DFT results

According to r2SCAN+D3, cesium silver indium chloride double perovskite in Fm-3m has a cell volume per atom of 29 Å³ per atom. As measured, it has a volume of 28.68 Å³/atom (213 K, diffraction).
According to revPBE+D3, CaC2-type lanthanum dicarbide has a cell volume per atom of 17 Å³ per atom. In the lab, LaC2 (I4/mmm) shows a volume of 16.95 Å³/atom (diffraction).
At the DFT (r2SCAN) level, BaCuSF (barium copper sulfur fluoride) in P4/nmm shows a cell volume per atom of 19 Å³ per atom.
According to MACE-MPA-0 (a learned potential that was trained on PBE), at its own relaxed structure and not DFT's, La3Ni in Pnma has a cell volume per atom of 30 Å³ per atom.
According to r2SCAN+D3, B2 IrAl in Pm-3m has a cell volume per atom of 13 Å³ per atom.
According to revPBE+D3, perovskite KZnF3 in Pm-3m has a cell volume per atom of 14 Å³ per atom. Experimentally, it has a volume of 13.29 Å³/atom (diffraction).
At the PBE+D3 level, Ba3Bi2TeO9 in P-3c1 shows a cell volume per atom of 17 Å³ per atom. In experiments on it, the volume is 16.41 Å³/atom (diffraction).
At the vdW-DF3-opt2 level, Cs3As (cesium arsenide) in P6_3cm shows a cell volume per atom of 46 Å³ per atom. When it is measured, the volume is 46.77 Å³/atom (293 K, diffraction).
According to r2SCANh, Ni2In-type MnPtGa has a cell volume per atom of 15 Å³ per atom. In experiments on it, the volume is 15.08 Å³/atom (diffraction).
At the MS2 level, layered perovskite Sr2RuO4 in I4/mmm shows a cell volume per atom of 14 Å³ per atom. Experimentally, Sr2RuO4 (I4/mmm) has a volume of 13.64 Å³/atom (diffraction).
According to vdW-DF-cx, CsTbCdSe3 in Cmcm has a cell volume per atom of 31 Å³ per atom. In experiments on it, the volume is 31.23 Å³/atom (153 K, diffraction).
At the r2SCAN+D3 level, NaGe3P3 in Pmc2_1 shows a cell volume per atom of 22 Å³ per atom. Experimentally, NaGe3P3 (Pmc21) has a volume of 22.51 Å³/atom (93 K, diffraction).
At the r2SCAN+D4 level, tellurantimony (antimony telluride) shows a cell volume per atom of 33 Å³ per atom. Measurements on it find a volume of 31.24 Å³/atom (diffraction).
At the optB88-vdW level, BeSO4 in I-4 shows a cell volume per atom of 11 Å³ per atom. Experimentally, it has a volume of 11.59 Å³/atom (diffraction).
According to BEEF-vdW, monoclinic Cu2GeS3 in Cc has a cell volume per atom of 19 Å³ per atom.
According to rVV10, P2Se5 (phosphorus pentaselenide) in P2_1/c has a cell volume per atom of 27 Å³ per atom. As measured, it has a volume of 26.97 Å³/atom (295 K, diffraction).
At the PBE0 level, B1 lanthanum nitride shows a cell volume per atom of 19 Å³ per atom. Experimentally, it has a volume of 18.30 Å³/atom (diffraction).
According to optB88-vdW, Zn2P2S6 (zinc phosphorus trisulfide) in C2/m has a cell volume per atom of 20 Å³ per atom.
According to OFR2, ZrS3 in P21/m has a cell volume per atom of 21 Å³ per atom.
At the optB86b-vdW level, NdAlGe in I4_1md shows a cell volume per atom of 22 Å³ per atom.
At the vdW-DF3-opt2 level, Na2SO3 in P-3 shows a cell volume per atom of 13 Å³ per atom. In experiments on Na2SO3 (P-3), the volume is 13.10 Å³/atom (diffraction).
At the DFT-PBE level, t-zirconia shows a cell volume per atom of 12 Å³ per atom. In the lab, ZrO2 (P42/nmc) shows a volume of 11.13 Å³/atom (diffraction).
According to HSEsol, double perovskite Sr2InNbO6 in P2_1/c has a cell volume per atom of 13 Å³ per atom. Experimentally, Sr2InNbO6 (P21/c) has a volume of 13.35 Å³/atom (diffraction).
At the r2SCAN, at 300 K with vibrations level, Mg10Si3O14(OH)4 in Pnn2 shows a cell volume per atom of 9 Å³ per atom. Measurements on it find a volume of 8.94 Å³/atom (diffraction).